Simulation summary

Ba4Hf3RuO12 [P4/mmm] by PBEsol (remark: doubtful) => volume 13.8 Å³/atom
ordered InAs0.5Sb0.5 [P-4m2] by r²SCAN => volume 31.8 Å³/atom
BaSe2Mo2O11 [Cmc21], +2.25% biaxial strain in the (010) plane by PBEsol => volume 15.6 Å³/atom
Ti2In3 [P4/m] by MACE-MPA-0 (machine-learned potential) => volume 19.9 Å³/atom
FeSi-type chromium monosilicide, (110) in-plane biaxial strain of +3% by r²SCAN => volume 12.3 Å³/atom; vs measured: unstrained CrSi (P213): volume = 12.33 Å³/atom (diffraction)
Mg3SnF2 [Cmcm], under an applied pressure of 1 GPa by PET-OMat-S (machine-learned potential) => volume 17.1 Å³/atom
V6NiBi2 [P-62m] by PBEsol => volume 15.7 Å³/atom
RePd5 [Cmmm], (001) in-plane biaxial strain of -1.2% by r²SCAN => volume 14.6 Å³/atom
Gd3SbO3 [C2/m] by PBEsol (remark: not the ground state) => volume 18.8 Å³/atom; vs measured: volume = 19.30 Å³/atom (293 K, diffraction)
zinc aluminate (ZnAl2O4) [P-42m] by PBEsol => volume 11.7 Å³/atom; vs measured: ZnAl2O4 (Fd-3m): volume = 9.44 Å³/atom (diffraction)
lead borophosphate (PbBPO5) [P3121], under an applied pressure of 6 GPa by r²SCAN => volume 11.3 Å³/atom; vs measured: PbBPO5 (P3121) at ambient pressure: volume = 11.55 Å³/atom (diffraction)
Ag4PtCu3 [C2/m] by r²SCAN => volume 15.0 Å³/atom